Experimentally, Ca3SiO (Imma) has a band gap of 0.87 eV (powder, diffuse reflectance). With HSE06, we obtain for Ca3SiO [Imma] a computed direct band gap of 0.582 eV.